DFT results

Within AM05, the Cl(C) defect in HfNbCN [R3m, #160] (1 out of 7) is found to have an electronic DOS in a window of about ±0.4 eV centered on the Fermi energy of 0.378 states/eV per atom. Within DFT (PBE), a (001) slab of MgAl [P2/m, #10] (15.1 Å slab) (remark: doubtful: it includes the strain energy of another functional's geometry) is found to have a surface energy σ of 0.58 J m⁻². A (11-20) slab of ordered Mg₀.₅Cd₀.₅Se [R3m, #160] (10.8 Å slab) was studied in DFT (PBE), where its theoretical minimum direct energy gap equals 1.813 eV. Within PET-OMat-S (machine-learned potential), the Hf(Ta) defect in TaNbVN₃ [R3, #146] (1 out of 4) is found to have a ΔE_sub of -0.55 eV. The Cd(Y) defect in YVO₄ [I4₁/amd, #141] (with 25% cadmium) was studied in PBE+U, where its theoretical maximum gap around the Fermi energy equals 2.945 eV and its theoretical energy gap between occupied and unoccupied states equals 0.000 eV. As measured, undoped YVO4 (zircon, I41/amd) has a band gap of 3.8 eV (single crystal, optical absorption and reflectance). Within DFT (PBEsol), Ti substituting for In in chalcopyrite CuInSe2 [I-42d] (1 in 8) is found to have a ΔE_sub of -0.47 eV. Within RPBE, AuPb₂ [I4/mcm, #140] is found to have an atomic volume of 27.8 Å³ per atom. As measured, it has a volume of 25.13 Å³/atom (diffraction). Within DFT (PBE), PtAs [P6₃/mmc, #194] is found to have an electronic DOS in a window of about ±0.4 eV centered on the Fermi energy of 0.486 states/eV per atom. A 2D sheet of Cr₂AsPS₈ was studied in DFT (PBEsol), where its formation energy equals -0.36 eV per atom. The (100) surface of Ni2Cu5 [C2/m] (8.2 Å film) was studied in DFT (PBEsol), where its electronic DOS in a window of about ±0.2 eV centered on the Fermi energy equals 0.705 states/eV per atom. ZrNbCN [P3m1, #156] was studied in PET-OMAD-S (machine-learned potential), where its formation energy equals -1.20 eV per atom. The (11-20) surface of NiCu3 [R-3m] (7.4 Å film) was studied in r2SCAN meta-GGA, where its electronic DOS in a window of about ±0.2 eV centered on the Fermi energy equals 0.641 states/eV per atom.